Within CAM-B3LYP, vacancy-ordered double perovskite Cs2PbCl6 (space group Fm-3m) is found to have a calculated smallest valence-to-conduction band gap at the same k-point of 5.652 eV.

AlScN2 (space group Pmmn) was studied in HSE06 hybrid DFT, where its calculated smallest valence-to-conduction band gap at the same k-point equals 1.992 eV.

Experimentally, BaS3 (P-421m) has an optical gap of 2.6 eV (give or take 0.1, at room temperature, from a Tauc plot of transmittance, on a polycrystalline film). BaS3 (space group P-421m) (in the BaSe3 lattice) was studied in HISS, where its calculated smallest valence-to-conduction band gap at the same k-point equals 2.846 eV.

Within rVV10+SOC, AgSeO3 (space group P-1) (remark: doubtful: the gap is so narrow that the bands may be crossed or inverted) is found to have a calculated smallest valence-to-conduction band gap at the same k-point of 0.375 eV.

In2SeS (space group Cm) (+1% [010] uniaxial strain) was studied in r²SCAN+D4, where its calculated smallest valence-to-conduction band gap at the same k-point equals 1.747 eV.

ZrMo2O8 (space group C2/c) was studied in HSE06 hybrid DFT, where its calculated smallest valence-to-conduction band gap at the same k-point equals 4.457 eV.

W2Sr3O9 (space group R-3m) (in the Ba3W2O9 lattice) was studied in r²SCAN+D3(BJ)-ATM, where its calculated smallest valence-to-conduction band gap at the same k-point equals 2.905 eV.

Tl3LiFr2Cl6 (space group Amm2) was studied in HSE06 hybrid DFT, where its calculated smallest valence-to-conduction band gap at the same k-point equals 3.867 eV.

AlGaBP3 (space group P3m1) ((0001) biaxial strain, ε = -0.75%) was studied in evGW0@r²SCAN, where its calculated smallest valence-to-conduction band gap at the same k-point equals 2.198 eV.

Within vdW-DF2, Ag3Na3Sb2 (space group R-3m) (-1% [0001] uniaxial strain) is found to have a calculated smallest valence-to-conduction band gap at the same k-point of 0.704 eV.

Within HSE06 hybrid DFT, β-PbO2 (space group P42/mnm) (-1.2% biaxial strain in the (100) plane) is found to have a calculated smallest valence-to-conduction band gap at the same k-point of 0.727 eV, an E_strained − E_unstrained of 1.998 meV per atom and an average in-plane stress (σxx + σyy)/2 (tensile > 0) of -2.062 GPa.

Within DD-r²SCANH, InHCl (space group I4/mmm) is found to have a calculated smallest valence-to-conduction band gap at the same k-point of 4.571 eV.

In the lab, GaP (P63mc) shows a band gap of 2.19 eV (nanostructure, film, 10 K, photoluminescence excitation). Within DFT-LDA, wurtzite GaP (space group P63mc) (-1.5% biaxial strain in the (11-20) plane) is found to have a calculated smallest valence-to-conduction band gap at the same k-point of 1.110 eV.

Measurements on Cd0.4Zn0.6Te (alloy, zinc blende, F-43m) find an optical gap of 1.7 eV (film, direct; thermally evaporated, annealed at 400 C in Ar, UV-VIS-NIR spectroscopy). Cd2Zn3Te5 (space group I-4m2) (+2.4% shear strain between [100] and [001]) was studied in r2SCAN meta-GGA, where its calculated smallest valence-to-conduction band gap at the same k-point equals 1.383 eV.

Al2GaP3 (space group P3m1) was studied in HSE06 hybrid DFT, where its calculated smallest valence-to-conduction band gap at the same k-point equals 3.047 eV.

FeGa2S4 (space group P-3m1) was studied in HSE06 hybrid DFT, where its calculated smallest valence-to-conduction band gap at the same k-point equals 2.643 eV.

Ca2CdSbBi (space group Cmc21) (in the Ca2MgSbBi lattice) was studied in DD-PBE0, where its calculated smallest valence-to-conduction band gap at the same k-point equals 0.542 eV.

Within HSE06 hybrid DFT, Zn3Hg2MgS6 (space group P3m1) is found to have a calculated smallest valence-to-conduction band gap at the same k-point of 1.838 eV and a hole eff. mass (directional harmonic avg.) of 0.517 m0.

Within r²SCAN+D3(BJ), WInAlO6 (space group P312) ((10-10) biaxial strain, ε = +2%) is found to have a calculated smallest valence-to-conduction band gap at the same k-point of 2.843 eV.

Within GW (G0W0@HSE06), CsIF6 (space group R-3) ((10-10) in-plane biaxial strain of +2%, no out-of-plane cell relaxation) is found to have a calculated smallest valence-to-conduction band gap at the same k-point of 7.482 eV.

AlGa3Sb4 (space group Amm2) was studied in SOGGA11, where its calculated smallest valence-to-conduction band gap at the same k-point equals 0.415 eV.

Within HSE06 hybrid DFT, SnGeSi6 (space group Amm2) is found to have a calculated smallest valence-to-conduction band gap at the same k-point of 0.998 eV.

Experiment gives Al0.5In0.5P (alloy, F-43m) a smallest direct gap of 2.61 eV (film, 6e+17 carriers per cm³, p-type cladding layer in laser structure, photoreflectance). AlInP2 (space group P-4m2) ((110) biaxial strain, ε = +1.5%) was studied in BEEF-vdW, where its calculated smallest valence-to-conduction band gap at the same k-point equals 1.457 eV.

ZnLi2GeTe2Se2 (space group P1) was studied in HSE06 hybrid DFT, where its calculated smallest valence-to-conduction band gap at the same k-point equals 2.370 eV.

ZnCdMg2Te4 (space group Pmm2) (+2.25% shear, axes [010] and [100]) was studied in evGW0@r²SCAN, where its calculated smallest valence-to-conduction band gap at the same k-point equals 2.811 eV.

Within HLE16, CsBeAs (space group P-6m2) is found to have a calculated smallest valence-to-conduction band gap at the same k-point of 2.222 eV.

Measurements on unstrained PbTe (rocksalt, Fm-3m) find a smallest direct gap of 0.32 eV (300 K, direct). rock-salt PbTe (space group Fm-3m) (+2.25% uniaxial deformation along [110], cell otherwise fixed) was studied in DSH, where its calculated smallest valence-to-conduction band gap at the same k-point equals 1.017 eV.

GaAlZn3CdNa2Te8 (space group P1) was studied in HSE06 hybrid DFT, where its calculated smallest valence-to-conduction band gap at the same k-point equals 2.158 eV.

IrVGe (space group F-43m) was studied in CAM-B3LYP, where its calculated smallest valence-to-conduction band gap at the same k-point equals 4.211 eV.

CaSrTe2 (space group R-3m) was studied in r2SCAN meta-GGA, where its calculated smallest valence-to-conduction band gap at the same k-point equals 2.952 eV.

Al3As2Sb (space group P3m1) ((0001) biaxial strain, ε = -1%) was studied in PBEsol+D3, where its calculated smallest valence-to-conduction band gap at the same k-point equals 0.793 eV.

Within MS-B86bl, BiInRb2I6 (space group R-3) is found to have a calculated smallest valence-to-conduction band gap at the same k-point of 1.217 eV.